Calculated properties

Calculations on Sb2Te3 (space group R-3m) with LDA yield a volume of 30.9 Å³/atom. As measured, it has a volume of 31.97 Å³/atom (302 K, diffraction).

With rigid-ion Morse (force field), we obtain for Sr2ZrTiO6 (space group I4/m) (at 8 GPa) a volume of 12.5 Å³/atom.

With r2SCAN, we obtain for HfZr2TiSi8 (space group Cm) a volume of 16.0 Å³/atom.

Calculations on Ta3Nb3Si4 (space group Amm2) (+1.6% biaxial strain in the (001) plane) with PET-OMat-S (machine-learned potential) yield a volume of 16.3 Å³/atom.

Calculations on MoTi3V2N6 (space group Pmm2) with PBEsol yield a volume of 9.1 Å³/atom.

Calculations on Hg2STe (space group P3m1) with Stillinger-Weber (force field) yield a volume of 29.0 Å³/atom.

Calculations on Ni3SeO6 (space group R3) (+0.5% biaxial strain in the (10-10) plane) with PET-OMat-S (machine-learned potential) (remark: not the ground state) yield a volume of 10.1 Å³/atom.

Calculations on HTaS3 (space group R3m) (at 2 GPa) with AM05 yield a volume of 21.3 Å³/atom.